First-principles data

Calculations on the (11-20) face of rhombohedral RaRhF6 (R-3m) (slab thickness = 7.6 Å) with HSE06 yield an electron affinity of 6.30 eV.
With GAM, we obtain for the (010) face of monoclinic Ca2MgWO6 (P2_1/c) (slab thickness = 8.3 Å) an electron affinity of 3.23 eV.
With PBEsol, we obtain for the (010) face of monoclinic ScOF (P2_1/c) (slab thickness = 5.1 Å) an electron affinity of 1.20 eV.
Calculations on the (100) surface of Ba2Au2Sn (Immm) (4.8 Å film) with r2SCAN+D3(BJ) yield an electron affinity of 2.46 eV.
With SOGGA, we obtain for the (100) face of orthorhombic Ag3PTe4 (Pmn2_1) (slab thickness = 8.6 Å) an electron affinity of 3.52 eV.
Calculations on the (100) surface of KEuPdO3 (C2/m) (6.3 Å film) with HISS yield an electron affinity of 1.60 eV.
With HSEsol, we obtain for the (001) face of monoclinic CsZnBr3 (C2/m) (slab thickness = 5.8 Å) an electron affinity of 1.91 eV.
With PBEsol+D3(BJ), we obtain for a nanosheet of epsilon-InSe (1 monolayer) an electron affinity of 4.43 eV. In experiments on InSe (layered, R3m), the electron affinity is 4.45 eV (few layers).
Calculations on the (110) face of cubic KF (Pm-3m) (slab thickness = 13.5 Å) with HLE17 yield an electron affinity of 0.91 eV.
With PBEsol, we obtain for a nanosheet of ordered PtS0.75Se1.25 (remark: doubtful) an electron affinity of 4.18 eV.
Calculations on the (001) face of monoclinic CsAgS3 (C2/c) (slab thickness = 10.3 Å) with r2SCAN+D3(BJ) yield an electron affinity of 2.95 eV.
With WC, we obtain for the (100) face of tetragonal HgTlCl (P4/nmm) (slab thickness = 4.4 Å) an electron affinity of 3.06 eV.